| Crystal | Symmetry | System | Method | Remark | Result | observed |
|---|---|---|---|---|---|---|
| AgNi3Al4 | P4/mmm | - | rSCAN | doubtful: it includes the strain energy of another functional's geometry | formation energy per atom -0.52 eV per atom | - |
| ZrTiSe4 | I-4m2 | +3% biaxial strain in the (001) plane | LDA | - | strain perpendicular to the (001) plane -2.166 % | - |
| L10 FePt | P4/mmm | - | rSCAN | - | mean atomic volume 13.9 A^3/atom | volume = 13.80 Å³/atom (diffraction) |
| zinc-blende SiGe | F-43m | -2.25% biaxial strain in the (001) plane | GFN1-xTB (tight binding) | - | energy difference ΔE with respect to the unstrained lattice 8.926 meV atom⁻¹; half-trace of the in-plane stress tensor (compression negative) -2.801 GPa | - |
| Ba1 Cl1 K3 Se2 | P4/mmm | - | PET-OMat-S (machine-learned potential) | without LO-TO splitting | ω_max(Γ) 145 1/cm | - |
| B3 In1 O6 | C2 | - | MACE-MPA-0 (machine-learned potential) | - | polycrystalline shear modulus in the Voigt-Reuss-Hill approximation 17.49 GPa; Young's modulus (Voigt–Reuss–Hill average) 49.16 GPa | - |
| TiNbCu4Al2 | Pmm2 | - | PET-OMat-S (machine-learned potential) | - | lowest zone-center optical phonon frequency (negative if imaginary) 104.4 1/cm | - |
| cubic perovskite BaZrO3 | - | at 6 GPa | PET-OMat-S (machine-learned potential) | - | mean atomic volume 14.6 A^3/atom | BaZrO3 (Pm-3m) at ambient pressure: volume = 14.73 Å³/atom (diffraction) |
| O1 Sn1 | Cmc21 | at 2 GPa | PBE+D3(BJ) | - | mean atomic volume 16.5 A^3/atom | O1 Sn1 (Cmc21) at ambient pressure: volume = 19.88 Å³/atom (diffraction) |
| Ca2MgOsO6 | Fm-3m | - | MACE-MPA-0 (machine-learned potential) | - | formation energy per atom -2.29 eV per atom | - |
| ordered In0.4Ga0.6Sb | Imm2 | uniaxial [100] strain of -2.4% | optB88-vdW | - | mean atomic volume 32.6 A^3/atom | - |
| K2 Nb1 O6 Ta1 | Fm-3m | - | PBE | - | formation energy per atom -2.61 eV per atom | - |
| Ge2 Mg3 O8 Zn1 | R-3m | - | HSE06 | - | calculated Eg^dir 4.186 eV | - |
| ordered Hf0.5Zr0.5O2 | I-4m2 | shear strain of +4.5% between the [110] and [001] directions | r²SCAN+D3(BJ)-ATM | - | lowest zone-center optical phonon frequency (negative if imaginary) 131.6 1/cm; average high-frequency dielectric constant 4.003; orientationally averaged refractive index in the long-wavelength limit 2.001 | - |
| Ge2 Ni1 Pt3 Si2 | Pm | uniaxial [010] strain of +2.4% | SevenNet-0 (machine-learned potential) | - | mean atomic volume 15.4 A^3/atom | - |
| Co5 Nb1 Ru1 Ta1 | Pmm2 | - | MACE-MPA-0 (machine-learned potential) | - | formation energy per atom -0.18 eV per atom | - |
| α-PtO2 | P-3m1 | under biaxial strain of +2.4% in the (0001) plane | LDA | - | mean atomic volume 10.9 A^3/atom | - |
| Se4 Sn1 W1 | P3m1 | - | LDA | - | density of electronic states g(E) within roughly 0.2 eV on either side of the Fermi level 0.299 states/eV per atom | - |
| Ge1 S1 Se1 | - | free-standing 2D crystal, in-plane uniaxial ε = -2.4%, ⊥ shortest lattice translation | PBE | - | lowest zone-center optical phonon frequency (negative if imaginary) 104.8 1/cm | - |
| Ge1 Pd1 Ti1 | P4/nmm | - | PBE | - | crystal density 7.729 g/cm3; average nearest-neighbor distance 2.613 Å; cell length a 3.806 Å; unit-cell parameter c 6.731 Å; average nearest-neighbor distance at the 12-coordinate Ti site 2.776 Å | - |
| Nb2 S1 Se2 Te1 | P3m1 | - | LDA | - | calculated VBM–CBM gap 0.00 eV | - |
| Bi2 Mg1 Zr1 | R-3m | uniaxial [0001] strain of +1% | PBEsol | - | cell length a 4.115 Å; unit-cell parameter c 21.99 Å; crystal density 8.243 g/cm3; average nearest-neighbor distance 2.995 Å; shortest Mg–X distance (X in the first shell) 3.010 Å; longest center-to-vertex distance in the Mg coordination polyhedron 3.010 Å | - |
| Al2 Ga1 Lu1 O6 | R3 | - | PBEsol | - | formation energy per atom -2.88 eV per atom | - |
| ordered Cd0.5Zn0.5O | P3m1 | - | HSE06 | - | calculated VBM–CBM gap 1.46 eV | - |